Simulation summary

| Crystal | Space group | Method | Remark | Result | measured |
|---|---|---|---|---|---|
| ordered Hf0.5Zr0.5S3 | Pm | HSE06+D3 | - | calculated minimum direct energy gap 1.97 eV; calculated energy gap including spin-orbit interaction 1.85 eV; calculated density 4.88 g/cm^3; energy relative to the most stable decomposition products 0 meV per atom | - |
| Rb3Au3I8 | C2/c | HSE06 | - | calculated minimum direct energy gap 1.32 eV; calculated energy gap including spin-orbit interaction 1.28 eV | - |
| Sr3Ga2P4 | C2/c | HSE06 | - | calculated minimum direct energy gap 1.85 eV | - |
| RbIrS2 | R-3m | HSE06 | - | calculated minimum direct energy gap 2.49 eV | - |
| orthorhombic PrVO3 | - | HSE06 | 4f levels left out | calculated minimum direct energy gap 2.66 eV; calculated energy gap including spin-orbit interaction 2.65 eV | - |
| Y2MoO5 | Pnma | HSE06 | - | calculated minimum direct energy gap 2.77 eV; calculated energy gap including spin-orbit interaction 2.60 eV; calculated density 6.55 g/cm^3; energy relative to the most stable decomposition products 102 meV per atom | - |
| Na2CrF4 | P21/c | r2SCANh | - | calculated minimum direct energy gap 3.30 eV; calculated density 3.29 g/cm^3; energy relative to the most stable decomposition products 54 meV per atom | - |
| ZrMoO5 | C2/c | HSE06 | - | calculated minimum direct energy gap 3.68 eV; calculated energy gap including spin-orbit interaction 3.64 eV; calculated density 3.63 g/cm^3; energy relative to the most stable decomposition products 80 meV per atom | - |
| Ho3ONSe2 | C2/m | HSE06 | 4f levels left out | calculated minimum direct energy gap 2.99 eV | - |
| Mn3V2O8 | Cmce | HSE06 | - | calculated minimum direct energy gap 3.07 eV | - |
| CuZn3InS5 | P1 | HSE06 | - | calculated minimum direct energy gap 2.19 eV; calculated energy gap including spin-orbit interaction 2.18 eV; calculated density 4.31 g/cm^3; energy relative to the most stable decomposition products 9 meV per atom | - |
| BiScSe3 | P21/m | HSE06 | - | calculated minimum direct energy gap 1.89 eV; calculated energy gap including spin-orbit interaction 0.86 eV | - |
| monazite-type lanthanum orthoarsenate | P21/c | HSE06 | - | calculated minimum direct energy gap 6.51 eV; calculated energy gap including spin-orbit interaction 6.41 eV; calculated density 5.53 g/cm^3; energy relative to the most stable decomposition products -168 meV per atom | - |
| CsK2Sc(PO4)2 | P-3m1 | HSE06 | - | calculated minimum direct energy gap 6.33 eV | - |
| ordered CdSn0.5Si0.5As2 | I-4 | r2SCAN+rVV10 | - | calculated minimum direct energy gap 0.58 eV | - |
| Sn6GeO8 | F-43m | HSE06 | - | calculated minimum direct energy gap 2.62 eV | - |
| SrCaMgSi2O7 | P21 | HSE06 | - | calculated minimum direct energy gap 6.67 eV; calculated energy gap including spin-orbit interaction 6.31 eV | - |
| InAsS | Pnma | HSE06 | - | calculated minimum direct energy gap 1.61 eV; calculated energy gap including spin-orbit interaction 1.56 eV | - |
| ZnIn2GeN4 | Pc | HSE06 | - | calculated minimum direct energy gap 1.63 eV | - |
| Rb3SmF6 | P21/c | HSE06 | 4f levels left out | calculated minimum direct energy gap 8.43 eV | - |
| Sm2BeGa2O7 | P-421m | HSE06 | 4f levels left out | calculated minimum direct energy gap 5.25 eV; calculated energy gap including spin-orbit interaction 5.23 eV | - |
| AgCd2AlTe4 | I-42m | HSE06 | - | calculated minimum direct energy gap 1.82 eV; calculated energy gap including spin-orbit interaction 1.58 eV | - |
| Mg2NbN3 | C2/c | HSE06 | - | calculated minimum direct energy gap 3.09 eV; calculated density 4.17 g/cm^3; energy relative to the most stable decomposition products -131 meV per atom | - |
| Lu2MgSe4 | Pnma | HSE06 | - | calculated minimum direct energy gap 2.44 eV; calculated energy gap including spin-orbit interaction 2.32 eV | - |
| Mg4MnO5 | Immm | HSE06 | - | calculated minimum direct energy gap 4.22 eV; calculated density 4.01 g/cm^3; energy relative to the most stable decomposition products 20 meV per atom | - |
| SrGeSe2 | P21/c | HSE06 | - | calculated minimum direct energy gap 2.01 eV; calculated energy gap including spin-orbit interaction 2.00 eV | - |
| InSbSe | Pm | HSE06 | - | calculated minimum direct energy gap 1.73 eV; calculated energy gap including spin-orbit interaction 1.15 eV | - |
| Lu6In5GaO18 | Cm | r2SCANh | - | calculated minimum direct energy gap 3.42 eV; calculated energy gap including spin-orbit interaction 3.26 eV; calculated density 8.34 g/cm^3; energy relative to the most stable decomposition products 28 meV per atom | - |
| Ag8Bi7CrF32 | C2/m | r2SCAN0 | - | calculated minimum direct energy gap 4.98 eV; calculated density 6.90 g/cm^3; energy relative to the most stable decomposition products 35 meV per atom | - |
| Sr2Zn3As2O2 | I4/mmm | HSE06 | - | calculated minimum direct energy gap 1.55 eV; calculated energy gap including spin-orbit interaction 1.38 eV | - |
| KPb2(CO3)2F | P63/mmc | HSE06 | - | calculated minimum direct energy gap 4.91 eV; calculated energy gap including spin-orbit interaction 4.13 eV | band gap 3.9 eV (UV-vis absorption edge) |
| lanthanum zinc titanate | P21/c | HSE06 | - | calculated minimum direct energy gap 4.69 eV | band gap 3.9 eV (powder, diffuse reflectance) |